{"compound": "Mg3P2", "space_group": "Ia-3", "method": "r²SCAN", "volume [Å³/atom]": 22, "measured": "volume 21.65 Å³/atom (diffraction)"}
{"compound": "KZn2(HPO4)(PO4)", "space_group": "#2", "method": "r²SCAN", "shear modulus [GPa]": 17, "Young's modulus [GPa]": 45}
{"compound": "LiNbO3-type zinc metastannate", "method": "derived from r²SCAN and from AFQMC on cohesion (with the RPA's size correction)", "cohesive energy per volume by AFQMC [eV/Å³]": 0.393}
{"compound": "ErPdGa", "space_group": "#62", "method": "r²SCAN", "formation energy [eV/atom]": -1.0}
{"compound": "Sr3As4 (111) surface", "space_group": "#43", "method": "r²SCAN", "surface energy [J/m2]": 0.6}
{"compound": "Cu6CrO8", "space_group": "#2", "method": "r²SCAN", "density [g/cm³]": 6.00, "energy above competing phases [meV/atom]": 86, "cohesive energy [eV/atom]": 4.27}
{"compound": "NaBeAsO4", "space_group": "#82", "method": "HSE", "calculated band gap [eV]": 6.5}
{"compound": "Sr2Al3Si (110) surface", "space_group": "#25", "method": "r²SCAN", "work function [eV]": 3.4}
{"compound": "K3Mn2O8", "space_group": "#166", "method": "r²SCAN+U", "volume [Å³/atom]": 15}
{"compound": "K5AgI4", "space_group": "#87", "method": "the RPA on the volume (on r²SCAN's orbitals)", "volume by the RPA [Å³ per atom]": 42.87}
{"compound": "Ni2MnGa", "space_group": "I4/mmm", "method": "r²SCAN", "growth of the moments for 1% more volume [%]": 0.52}
{"compound": "NaCuS2", "space_group": "Pnnm", "method": "r²SCAN", "bulk modulus [GPa]": 37}